Computed values

Compound  Space group  Functional  Remark  Formation energy per atom [eV/atom]  measured
beta-gallium nitride  -  r2SCAN+D3(BJ)  -  -0.65  GaN (P63mc): formation enthalpy -160 kJ/mol (298 K, thermochemical tables)
Ta3Ge2Si  P-3m1  DFT (LDA)  -  -0.01  -
Mg4CuO5  I4/mmm  DFT-PBEsol  -  -2.31  -
K2AgTiF6  Fm-3m  DFT-PBE  doubtful: the cells may be in different spin or electronic states, so their differences needn't come from the stated change  -2.63  -
Hf3CoPd2Si3  P21/m  DFT-PBE  -  -0.93  -
In3AlSb3As  R3m  DFT-PBE  -  -0.15  -
Ba2HfZrO6  Fm-3m  SevenNet-0 (machine-learned potential)  -  -3.35  -
Tl2Ag2SnS4  Ibam  MACE-MPA-0 (machine-learned potential)  -  -0.31  -
SnGeSi6  P-42m  SevenNet-l3i5 (machine-learned potential)  -  0.09  -
ScNbGe2F6  Amm2  r2SCAN+rVV10  -  -2.39  -
Mn2FeNbO6  R3  r2SCAN+rVV10  not the ground state; doubtful: it includes the strain energy of another functional's geometry  -2.12  -
HfZrS4  Pmmn  DFT-PBEsol  -  -1.38  -
CuMn2BiTe4  Cm  DFT-PBE  -  -0.04  -
Cd3SiS  P3m1  DFT-PBEsol  -  0.08  -
AuAg  Pm-3m  DFT-PBE  -  -0.02  Ag0.5Au0.5 (alloy, Fm-3m): formation enthalpy -0.95 kcal/mol (solid solution)
Al2PAs  Pmn21  SCAN  -  -0.66  -
Mn2Ir3Ni3  P4mm  DFT (LDA)  doubtful: it includes the strain energy of another functional's geometry  -0.04  -
Fe3Co4Ni2Si3  P-3m1  AM05  doubtful: it includes the strain energy of another functional's geometry  -0.39  -
ZrTiSiGe  Pmm2  SevenNet-0 (machine-learned potential)  -  -0.62  -
TiVO4  P-421m  DFT-PBE  -  -2.68  -
CdSiF6  P4/mmm  rev-vdW-DF2  -  -2.40  -
SbNb2BiO10  Pm  DFT-PBE  -  -1.79  -
SrCaZr2O6  P4/mmm  MACE-MPA-0 (machine-learned potential)  -  -3.29  -
MoCoNiSi6  Imm2  DFT-PBEsol  -  -0.33  -